First-principles data

formula & symmetry & system & theory & atomic volume [Å^3/atom] & experimental value \\
\hline
As$_2$MgO$_8$Sn & C2/m, monoclinic & - & r2SCAN & 12 & - \\
AlGaHo & C2/m, monoclinic & treated as non-magnetic & r2SCAN & 20 & - \\
Mg$_2$O$_6$PY & C2/c, monoclinic & - & r²SCAN+rVV10 & 12 & - \\
CrGe$_2$O$_6$ & Fdd2, orthorhombic & - & r2SCAN & 9 & - \\
Sb$_{14}$W$_{15}$ & P$\bar{3}$m1, trigonal & treated as non-magnetic & r²SCAN+rVV10 & 23 & - \\
BeInBS4 & I-4 & - & r2SCAN & 18 & - \\
BaO$_5$SnZr & Cm, monoclinic & - & r2SCAN & 15 & - \\
AlInNbSe$_5$ & C2, monoclinic & - & r²SCAN+rVV10 & 25 & - \\
C$_9$Cr$_5$NaSe$_8$ & C2/m, monoclinic & - & PBEsol & 17 & - \\
BaCuF$_7$Zn & P2$_1$/c, monoclinic & - & r2SCAN & 13 & - \\
CdPo & P6$_3$mc, hexagonal & - & r2SCAN & 39 & CdPo (F-43m): volume = 37.01 Å³/atom (diffraction) \\
MgV2Se4 & P-3m1 & - & r²SCAN+rVV10 & 21 & - \\